Formula	Symmetry	Case	Functional	Remark	Result	lab value
orthorhombic LiNiSi	Pnma, no. 62	-	r2SCAN meta-GGA	-	theoretical density 3.99 g cm⁻³; E_hull (compound itself excluded from the hull) 8 meV atom⁻¹; cohesive energy Ec 4.07 eV atom⁻¹; total DOS at the Fermi energy 0.31 per eV per atom	-
orthorhombic Ca2GeTeO7	Imma, no. 74	carriers: both	HSE06 hybrid DFT	-	me* (HSE06, lightest direction) 0.33 mₑ; me* (HSE06, heaviest direction) 0.42 mₑ; assured electron density-of-states effective mass (HSE06) 0.35 mₑ; HSE06 Fermi surface complexity factor for electrons 1; assured HSE06 conduction-band complexity factor 1; minimum vertical separation between the two lowest conduction bands near the CBM (HSE06) 2.6 eV	-
orthorhombic In4Se3	Pnnm, no. 58	temperature: 600, bands: hse06, carriers: electrons, doping: 19	phonons at Γ and the response to a field (r²SCAN+rVV10)	-	static relative permittivity supplied to AMSET 27.3; effective polar phonon frequency in energy units 15 meV	-
rhombohedral BaSn(BO3)2	R-3, no. 148	-	HSE06 hybrid DFT	-	magnetic moment 0.0 μB/atom	-
hexagonal Mg6AgZn3	P63mc, no. 186	-	r2SCAN meta-GGA	-	atomic volume 19 Å³ per atom	-
tetragonal Ag2MgSnTe4	I-4, no. 82	temperature: 300, bands: hse06, carriers: holes, doping: 19	AMSET without the carriers' screening of phonons (r²SCAN's bands fitted to HSE06's, with spin-orbit coupling)	-	hole mobility at 300 K (AMSET) 95 cm²/Vs; second-best-axis μp at 300 K computed with AMSET 85 cm²/Vs; fraction of hole scattering due to polar phonons in the pure crystal at 300 K 94 %; inverse hole lifetime due to polar phonons in the impurity-free crystal at 300 K 32.3 per ps; hole drift mobility μ computed using AMSET at a carrier density of 10¹⁹ cm⁻³ and 300 K 56 cm²/Vs; electrical conductivity σ computed with AMSET for 10¹⁹ cm⁻³ hole doping at 300 K 90 S/cm	-
hexagonal W2Mn3Si	P63/mmc, no. 194	-	r²SCAN, with independent particles	-	extinction coefficient k of the film at 193 nm 2.41; thin-film refractive index (n) at λ = 193 nm 1.51; thickness for OD 3 at 193 nm 45 nm	-
NiH10As4O16	P-1	-	r²SCAN+U+rVV10	the magnetic order is undecided	saturation magnetisation μ_0M_s 0.07 T; lowest energy among non-FM spin configurations, referenced to FM 0.0 meV per magnetic atom	-
monoclinic SiSeS	C2/m, no. 12	-	r2SCAN meta-GGA	-	computed electronic band gap 2.7 eV	-
Cu2ZnTiTe4	P-42m	(100) surface	r2SCAN meta-GGA	-	γ_surf 0.4 J m⁻²	-
monoclinic Cu3Hg2Ga3Ge4Te16	P2, no. 3	-	HSE06 hybrid DFT	-	magnetic moment 0.0 μB/atom	-
cubic SiC	Pa-3, no. 205	-	r²SCANh	without LO-TO splitting	highest optical phonon frequency at Γ 918 cm⁻¹	SiC (3-layer polytype, F-43m): highest zone-centre phonon 795 cm⁻¹ (Raman)